L21 Ni$_{2}$MnIn by PBE -> near-Fermi-level density of states (DOS, window half-width ≈ 0.2 eV) 0.697 states/eV per atom, Fermi velocity averaged over the Fermi surface 4.527 10⁵ m/s, spin polarisation of the electronic states near the Fermi level -35.33 %, maximum local spin moment 3.542 μB; vs observed: ordered moment 3.7 μB (for Mn, 15 K, XMCD)
ordered Zr$_{0.25}$Hf$_{0.75}$Si [Pmm2, #25] by rSCAN (remark: doubtful) -> near-Fermi-level density of states (DOS, window half-width ≈ 0.2 eV) 0.410 states/eV per atom
ordered Sn$_{0.125}$Ge$_{0.625}$Si$_{0.25}$ [P3m1, #156] by PBEsol -> near-Fermi-level density of states (DOS, window half-width ≈ 0.2 eV) 0.096 states/eV per atom
Mo1 S3 Ta1 Te1 [P3m1, #156] by optB88-vdW -> near-Fermi-level density of states (DOS, window half-width ≈ 0.2 eV) 0.440 states/eV per atom
Mg1 Sb2 Sn1 [Ima2, #46] by PBE -> near-Fermi-level density of states (DOS, window half-width ≈ 0.2 eV) 0.462 states/eV per atom
KCdI2Br [P4/mmm] by PBEsol (remark: doubtful) -> near-Fermi-level density of states (DOS, window half-width ≈ 0.2 eV) 0.031 states/eV per atom
C1 Hf1 N2 W2 [I4/mmm, #139] by PBEsol -> near-Fermi-level density of states (DOS, window half-width ≈ 0.2 eV) 0.465 states/eV per atom
As1 B2 N1 [R3m, #160] by r²SCAN -> near-Fermi-level density of states (DOS, window half-width ≈ 0.2 eV) 0.023 states/eV per atom
Ti3Cu [Pm-3n], on the lattice of Ti3Au by LAK (remark: doubtful: the average over energy may be far from the value at the Fermi level itself, and can even change the other way) -> near-Fermi-level density of states (DOS, window half-width ≈ 0.2 eV) 1.246 states/eV per atom
Co1 Cu1 Ga3 [P3m1, #156], using the CoCuAl$_{3}$ cell parameters by r²SCAN -> near-Fermi-level density of states (DOS, window half-width ≈ 0.2 eV) 0.267 states/eV per atom
C1 Mo2 N3 Nb2 [P3m1, #156] by r²SCAN -> near-Fermi-level density of states (DOS, window half-width ≈ 0.2 eV) 0.301 states/eV per atom
Al1 C1 Ti3 [Pm$\bar{3}$m, #221] by LDA -> near-Fermi-level density of states (DOS, window half-width ≈ 0.2 eV) 0.588 states/eV per atom
Ba2MnHgS4 [P4/mmm] by PBE -> near-Fermi-level density of states (DOS, window half-width ≈ 0.2 eV) 0.239 states/eV per atom, spin polarisation of the electronic states near the Fermi level -71.17 %, G$_{Hill}$ 10.91 GPa, Young's modulus (Voigt–Reuss–Hill average) 28.21 GPa, elastic tensor component C$_{11}$ 57.63 GPa, elastic tensor component C$_{12}$ 3.80 GPa
rock-salt InSe by LDA -> near-Fermi-level density of states (DOS, window half-width ≈ 0.2 eV) 0.460 states/eV per atom, Fermi velocity averaged over the Fermi surface 9.185 10⁵ m/s, G$_{Hill}$ 18.82 GPa, Young's modulus (Voigt–Reuss–Hill average) 51.48 GPa, elastic tensor component C$_{11}$ 98.56 GPa, elastic tensor component C$_{12}$ 47.92 GPa
TiSeTe [P-3m1], -1% biaxial strain in the (0001) plane by PBE+D3(BJ) -> near-Fermi-level density of states (DOS, window half-width ≈ 0.2 eV) 0.526 states/eV per atom, strain-induced change in total energy 1.831 meV per atom, half-trace of the in-plane stress tensor (compression negative) -0.867 GPa
Au [Fm$\bar{3}$m, #225] by PBEsol -> near-Fermi-level density of states (DOS, window half-width ≈ 0.2 eV) 0.293 states/eV per atom, Fermi velocity averaged over the Fermi surface 13.16 10⁵ m/s
N1 Ru1 W1 [P4/nmm, #129], +2.4% uniaxial deformation along [100] by LDA -> near-Fermi-level density of states (DOS, window half-width ≈ 0.2 eV) 0.706 states/eV per atom
CuNi [P-6m2], on the lattice of PdNi by LDA (VWN) (remark: doubtful) -> near-Fermi-level density of states (DOS, window half-width ≈ 0.2 eV) 1.075 states/eV per atom
alpha-Zr by vdW-DF -> near-Fermi-level density of states (DOS, window half-width ≈ 0.2 eV) 1.040 states/eV per atom, Fermi velocity averaged over the Fermi surface 3.237 10⁵ m/s
Nb3 Se4, nanosheet, using the Bi$_{3}$Se$_{4}$ cell parameters by WC -> near-Fermi-level density of states (DOS, window half-width ≈ 0.2 eV) 0.884 states/eV per atom
ordered HfSSe$_{0.5}$Te$_{0.5}$ [P3m1, #156], biaxial ε$_{∥}$ = +2.4%, (0001) plane by rSCAN (remark: doubtful) -> near-Fermi-level density of states (DOS, window half-width ≈ 0.2 eV) 0.199 states/eV per atom
Au3 Cu3 Sn2 [Amm2, #38], -3% uniaxial deformation along [010] by PBEsol -> near-Fermi-level density of states (DOS, window half-width ≈ 0.2 eV) 0.265 states/eV per atom, strain-induced change in total energy 2.575 meV per atom, axial stress under uniaxial loading (tensile positive) -1.717 GPa
N1 Ni4 [R$\bar{3}$m, #166] by PBE -> near-Fermi-level density of states (DOS, window half-width ≈ 0.2 eV) 1.359 states/eV per atom, spin polarisation of the electronic states near the Fermi level -52.93 %, maximum local spin moment 0.658 μB, relative energy E$_{rel}$ (reference: P$\bar{4}$3m structure) 94.89 meV per atom
Ge1 Si1 Ta1 [P3$_{2}$12, #153], biaxial ε$_{∥}$ = -1%, (11$\bar{2}$0) plane by PBE -> near-Fermi-level density of states (DOS, window half-width ≈ 0.2 eV) 0.368 states/eV per atom, strain-induced change in total energy 4.018 meV per atom, half-trace of the in-plane stress tensor (compression negative) -4.309 GPa